DFT results

trigonal magnesium zinc sulfide MgZnS2 in No. 156, +3% axial strain in the [1-100] direction by PET-MAD-S 1.6 (machine-learned potential) => Tr(κ_L)/3 at 300 K 16.61 W/m·K, κ_L perpendicular to c at 300 K 17.99 W/m·K, κ_ph ∥ c at 300 K 13.84 W/m·K, average lattice thermal conductivity of the isotopically pure crystal at 300 K 17.37 W/m·K
ZnO (zinc oxide), (10-10) in-plane biaxial strain of -0.75% by PET-MAD-S 1.6 (machine-learned potential) => Tr(κ_L)/3 at 300 K 52.89 W/m·K, κ_L perpendicular to c at 300 K 49.17 W/m·K, κ_ph ∥ c at 300 K 60.33 W/m·K, average lattice thermal conductivity of the isotopically pure crystal at 300 K 59.46 W/m·K; vs measured: unstrained ZnO (P63mc): thermal conductivity 54 W/(m K) (single crystal, along c, 300 K); unstrained ZnO (wurtzite, P63mc): thermal conductivity 60 W/(m K) (300 K), thermal conductivity 60 W/(m K) (in the basal plane)
tetragonal magnesium zinc oxide Mg3Zn2O5 in No. 139 by PET-OMAD-S (machine-learned potential) => Tr(κ_L)/3 at 300 K 10.80 W/m·K, κ_L perpendicular to c at 300 K 11.84 W/m·K, average lattice thermal conductivity of the isotopically pure crystal at 300 K 11.02 W/m·K
tetragonal GeSi2 in No. 141, at 0.5 gigapascals by PET-MAD-S 1.6 (machine-learned potential) => Tr(κ_L)/3 at 300 K 66.74 W/m·K, κ_L perpendicular to c at 300 K 77.47 W/m·K, κ_ph ∥ c at 300 K 45.28 W/m·K, average lattice thermal conductivity of the isotopically pure crystal at 300 K 77.92 W/m·K
tetragonal magnesium zinc oxide Mg4ZnO5 in No. 87 by r²SCAN => Tr(κ_L)/3 at 300 K 19.80 W/m·K, κ_L perpendicular to c at 300 K 19.51 W/m·K, κ_ph ∥ c at 300 K 20.37 W/m·K, average lattice thermal conductivity of the isotopically pure crystal at 300 K 20.47 W/m·K
tetragonal cadmium mercury sulfide CdHgS2 in No. 115, (4,4) superlattice by r²SCAN => Tr(κ_L)/3 at 300 K 1.104 W/m·K, κ_L perpendicular to c at 300 K 1.267 W/m·K, κ_ph ∥ c at 300 K 0.778 W/m·K, average lattice thermal conductivity of the isotopically pure crystal at 300 K 1.119 W/m·K
β-cristobalite-type GeO2 in I-42d, +3% biaxial strain in the (001) plane by PET-OMat-S (machine-learned potential) => Tr(κ_L)/3 at 300 K 15.04 W/m·K, κ_L perpendicular to c at 300 K 17.27 W/m·K, κ_ph ∥ c at 300 K 10.58 W/m·K, average lattice thermal conductivity of the isotopically pure crystal at 300 K 15.35 W/m·K; vs measured: GeO2 (P42/mnm): thermal conductivity 52.9 W/(m K) (film, 1100 nm, along c, 300 K, time-domain thermoreflectance)
TiSi3O8 in C2/m by PET-OMAD-S (machine-learned potential) => Tr(κ_L)/3 at 300 K 21.45 W/m·K, average lattice thermal conductivity of the isotopically pure crystal at 300 K 21.68 W/m·K
tetragonal SiO2 (silica) in No. 122 by PET-MAD-S 1.6 (machine-learned potential) => Tr(κ_L)/3 at 300 K 15.24 W/m·K, κ_L perpendicular to c at 300 K 16.21 W/m·K, κ_ph ∥ c at 300 K 13.30 W/m·K, average lattice thermal conductivity of the isotopically pure crystal at 300 K 15.27 W/m·K; vs measured: SiO2 (amorphous, vitreous silica): thermal conductivity 1.4 W/(m K) (298 K); SiO2 (low quartz, P3121): thermal conductivity 6.2 W/(m K) (single crystal, in the basal plane, 298 K), thermal conductivity 10.4 W/(m K) (single crystal, along c, 298 K)
C40 chromium disilicide by PET-OMat-S (machine-learned potential) => Tr(κ_L)/3 at 300 K 19.66 W/m·K, κ_L perpendicular to c at 300 K 18.07 W/m·K, κ_ph ∥ c at 300 K 22.84 W/m·K, average lattice thermal conductivity of the isotopically pure crystal at 300 K 20.45 W/m·K; vs measured: thermal conductivity 10.6 W/(m K) (293 K), thermal conductivity 10.5 W/(m K) (single crystal, in the basal plane, 300 K, less the electrons' part), thermal conductivity 14.5 W/(m K) (single crystal, along c, 300 K, less the electrons' part)
tetragonal Na2BrCl in No. 123, (3,3) superlattice by r²SCAN => Tr(κ_L)/3 at 300 K 2.100 W/m·K, κ_L perpendicular to c at 300 K 2.539 W/m·K, κ_ph ∥ c at 300 K 1.222 W/m·K, average lattice thermal conductivity of the isotopically pure crystal at 300 K 2.110 W/m·K
tetragonal Al2SbAs in No. 115, (1,1) superlattice by r²SCAN (remark: doubtful) => Tr(κ_L)/3 at 300 K 55.05 W/m·K, average lattice thermal conductivity of the isotopically pure crystal at 300 K 56.59 W/m·K